Computed values

formula; symmetry; case; theory; remark; valence band maximum below the vacuum level [eV]; expt.
β-InGaO3; -; (100) facet, 19.1 Å film; HSE06@PBE; -; 7.92; -
beta-trisilicon tetranitride; -; (0001) facet, 5.8 Å film; r2SCAN+D3(BJ); -; 6.42; -
zinc(II) sulfide; P4_2/mnm; (001) facet, 15.2 Å film; DFT (PBE); -; 6.04; ZnS (phase not stated): ionisation energy 7.5 eV
Mo3Te5Se; -; free-standing 2D crystal; PW91; doubtful; 4.88; -
rhombohedral molybdenum(IV) sulfide; -; free-standing 2D crystal, 3 layers; HSE06@PBE; doubtful; 5.44; MoS2 (2H monolayer, P63/mmc): ionisation energy 6.02 eV (monolayer, UPS)
zirconium trisulphide; -; free-standing 2D crystal; HSE03; -; 6.41; -
hafnium titanate; C2/m; (100) facet, 10.0 Å film; DFT (PBEsol); -; 6.06; -
boron nitride; F-43m; (110) facet, 8.9 Å film; DFT (PBEsol); -; 6.70; -
InGaAsSb; R3m; (11-20) surface, 4.3 Å film; DFT (LDA); -; 5.22; -
CuPt-ordered GaAlAs2; -; (11-20) facet, 10.0 Å film; revPBE+D3(BJ); -; 4.92; -
Ga2O3; -; (0001) film, about 9 Å thick; SCAN; -; 7.23; -
BiSbSeTe2; R3m; sheet, 2 layers; HSE06@PBE; doubtful; 5.08; -
CdZnO2; R3m; (11-20) facet, 5.1 Å film; PBEsol+D3; -; 5.43; -
SnGeSSe; R3m; (11-20) surface, 6.0 Å film; DFT (PBEsol); -; 4.47; -
Ge4Si; C2/m; (100) facet, 11.6 Å film, hydrogen-capped; HSE06@PBE; -; 4.97; -
B1 muriate of potash; -; (110) facet, 13.3 Å film; BLYP; -; 5.58; KCl (Fm-3m): ionisation energy 8.72 eV (photoelectric threshold)
LaCuO2; -; (11-20)-cut slab, about 8 Å thick; PBEsol+D3(BJ); -; 3.62; -
Hf3SnSe2S6; -; neutral Se vacancy in a sheet, 36-atom cell; DFT (PBEsol); -; 6.02; -
alpha-quartz germanium oxide; P3_221; (0001) facet, 9.6 Å film; DFT (r2SCAN); -; 8.71; -
Cd2ZnSeTe2; Imm2; (010) facet, 4.4 Å film; PBE0@PBE; -; 6.10; -
Al5As4Sb; R3m; (11-20) facet, 8.2 Å film; DFT (LDA); -; 5.36; -
rutile titania; P4_2/mnm; (110) facet, 9.7 Å film; PBEsol+U; -; 7.20; ionisation energy 8.2 eV ((110) face)
zinc-blende mercuric telluride; -; (110) facet, 4.6 Å film; hybrid DFT (HSE06); -; 5.39; HgTe (F-43m): ionisation energy 5.5 eV (photoelectric threshold)
BiSbI6; P312; free-standing 2D crystal, 2 layers; PBE+D3(BJ); -; 6.10; -